Calculated properties

DFT (LDA) gives TiNiSi4 (Amm2) (remark: doubtful: it includes the strain energy of another functional's geometry) a formation enthalpy of -0.27 eV per atom.
DFT-HSE06 predicts that a 2D form of Pt3SSe5 (remark: doubtful) has an EA of 4.38 eV.
DFT-PBE predicts that bcc Ti (3 GPa) has a calculated bandgap energy of 0.00 eV. Experimentally, Ti (β (bcc), Im-3m) at ambient pressure has a band gap of 0 eV (metallic, no gap).
HSE06@PBE gives PbCdS2 (R3m, no. 160) a calculated bandgap energy of 1.99 eV.
DFT-PBE predicts that Sn4S7Se (R3m, no. 160) ([1-100] axis strained uniaxially by -0.75%) has a lattice constant a of 7.495 Å, a c lattice constant of 18.25 Å, a crystallographic density Dx of 4.346 g cm⁻³, a nearest-neighbor distance averaged over all atoms of 2.608 Å, a smallest first-neighbour distance of tin of 2.595 Å and a distance from tin to the furthest atom in its first coordination sphere of 2.720 Å.
DFT-PBE predicts that fct FePt has a bulk modulus B of 204 GPa. Experiment gives FePt (L1_0 tetragonal, P4/mmm) a bulk modulus of 231 GPa (300 K, high-pressure synchrotron powder XRD).
DFT (LDA) predicts that In2Ga3Al3N8 (Pm) has a calculated minimum direct energy gap of 1.171 eV.
vdW-DF-C09 predicts that NaHV2O6 (R3, no. 146) has a formation enthalpy of -2.17 eV per atom.
DFT-PBEsol gives SiGe (P6_3mc, no. 186) (ε_biax = -4.5% in the (11-20) plane, all other strains zero) a calculated bandgap energy of 0.00 eV. When Si0.5Ge0.5 (alloy, amorphous) is measured, the optical gap is 1.43 eV (film, hydrogenated a-Si,Ge:H, about 50 at.% Ge, magnetron sputtered, Tauc plot).
PET-OMat-S (machine-learned potential) gives NiAg3Al3 (Cm, no. 8) a cell volume per atom of 15.5 Å^3/atom.
PET-MAD-S 1.6 (machine-learned potential) predicts that Zn2GeSiN4 (P2_1, no. 4) (under biaxial strain of +0.5% in the (001) plane) has a cell volume per atom of 10.9 Å^3/atom.
DFT (LDA) predicts that Y2InN3 (P-3m1) (+1% uniaxial strain along [0001]) has a mean transverse strain ε_trans of -0.216 %.
DFT-PBEsol predicts that dhcp Al (P6_3/mmc, no. 194) (remark: without LO-TO splitting) has a highest Γ-point phonon frequency of 315 cm⁻¹.
DFT (LDA) gives Ti2Ag (I4/mmm, no. 139) (1.5 GPa) a density of electronic states g(E) within roughly 0.2 eV on either side of the Fermi level of 0.743 states/eV per atom and a mean magnitude of the group velocity on the Fermi surface of 3.241 10⁵ m/s.
PET-OMat-S (machine-learned potential) predicts that GeSiO4 (I-4) (+1.5% biaxial strain in the (110) plane) has a cell volume per atom of 16.3 Å^3/atom.
MACE-MPA-0 (machine-learned potential) predicts that a sheet of WMoTe4 has a lowest zone-centre optic mode frequency (negative when imaginary) of 67.51 cm⁻¹.
rev-vdW-DF2 predicts that B2NAs (P-6m2, no. 187) has a cell volume per atom of 13.6 Å^3/atom.
AM05 predicts that hcp Co (P63/mmc) (at 20 GPa) has a lowest zone-centre optic mode frequency (negative when imaginary) of 185.3 cm⁻¹.
DFT-HSE06 gives a 2D form of Si2AsP (both in-plane lattice constants changed by +1%) a calculated bandgap energy of 2.47 eV.
DFT-HSE06 predicts that WSnS4 (P-3m1) (remark: doubtful: the step to a band edge, which was taken from another method's bands, may not hold here) has a calculated minimum direct energy gap of 1.562 eV.
MACE-MPA-0 (machine-learned potential) gives MnNiB2P2 (Pm, no. 6) (under biaxial strain of +2.4% in the (010) plane) a cell volume per atom of 10.9 Å^3/atom.
DFT-PBE predicts that KSrHfBiO6 (F-43m, no. 216) (under biaxial strain of -0.75% in the (111) plane) has a ΔE vs. the undeformed cell of 1.397 meV/atom and an average in-plane stress (σxx + σyy)/2 (tensile > 0) of -1.865 GPa.
HSE06@PBE predicts that AgNaBeF4 (P6_3, no. 173) has a calculated bandgap energy of 4.60 eV.
DFT-PBEsol gives CuZnO2 (P3m1, no. 156) a formation enthalpy of -0.96 eV per atom.
PET-OMat-S (machine-learned potential) gives L11 PtPd (R-3m, no. 166) a cell volume per atom of 15.4 Å^3/atom.
PBE+D3(BJ) gives HfF2Br2 (Cmmm, no. 65) a calculated minimum direct energy gap of 2.515 eV.
DFT-PBEsol predicts that Hg6SeS2Te3 (P31m, no. 157) has a lattice constant a of 7.630 Å, a c lattice constant of 7.237 Å, a crystallographic density Dx of 7.871 g cm⁻³ and a nearest-neighbor distance averaged over all atoms of 2.631 Å.
DFT-PBE predicts that Ag2InGaS4 (I-4) (+3.6% shear strain between [001] and [100]) has a directionally averaged hole effective mass (harmonic mean) of 0.316 m_0, a ΔE vs. the undeformed cell of 2.341 meV/atom and a shear component of the stress tensor of 0.890 GPa.
DFT-PBEsol gives HfZrTi2O8 (P2, no. 3) an electron effective mass m* of 2.21 m_0.
PET-MAD-S 1.6 (machine-learned potential) gives NbMoN2 (P-3m1, no. 164) (under biaxial strain of +2% in the (0001) plane) a cell volume per atom of 10.7 Å^3/atom.
PET-OMat-S (machine-learned potential) gives TaVN2 (P3m1, no. 156) ([0001] axis strained uniaxially by -1%) a cell volume per atom of 11.5 Å^3/atom.
DFT-PBE gives YNi2Ga2C (I4/mmm, no. 139) a crystallographic density Dx of 6.447 g cm⁻³, a nearest-neighbor distance averaged over all atoms of 2.202 Å, a lattice constant a of 3.618 Å, a c lattice constant of 14.08 Å and an average distance from the Ga site to its first coordination shell of 1.957 Å.